First-principles data

[PET-OMat-S+D3(BJ) (machine-learned potential)] SnGeSiN4 (space group Cm): cell volume per atom = 10.5 Å3/atom
[MACE-MPA-0 (machine-learned potential)] Pd3Fe (space group Pm-3m), on the lattice of Ni3Fe: K_0 = 609 GPa [measured: Pd3Fe (atomically ordered cubic (Cu3Au type), Pm-3m): bulk modulus = 183 GPa (high-pressure powder neutron diffraction)]
[PET-MAD-S 1.6 (machine-learned potential)] ordered Zr0.25Ti0.75O2 (space group No. 115): cell volume per atom = 12.1 Å3/atom
[PBE+D3] CsBa2PI2 (space group No. 187), +2.25% [0001]/[11-20] shear strain (remark: without LO-TO splitting): ω_max(Γ) = 217 1/cm
[PBEsol] WCrO6, sheet: N(E) within ~0.2 eV of E_F = 0.135 states/eV per atom
[PBE] D022 MoAl3: lowest optical-branch frequency at the BZ center (negative for an imaginary mode) = 191.4 1/cm
[r2SCAN] AgPO3 (space group R3m) (remark: doubtful: it includes the strain energy of another functional's geometry): formation energy per atom = -1.41 eV per atom
[AM05] ilmenite-type CoMnO3: N(E) within ~0.2 eV of E_F = 0.579 states/eV per atom, max. atomic spin moment m_s = 2.458 Bohr magnetons
[PBE+U] GdNi5Pb (space group No. 194): cell volume per atom = 14.9 Å3/atom
[LDA] CaCu2O2 (space group No. 141): theoretical direct band gap = 1.581 eV
[PBEsol+SOC] NbAg (space group Cmmm), on the lattice of MoAg: theoretical E_gap = 0.00 eV
[PBE] BaAl2ZrO6 (space group No. 155), at 6 gigapascals: cell volume per atom = 10.9 Å3/atom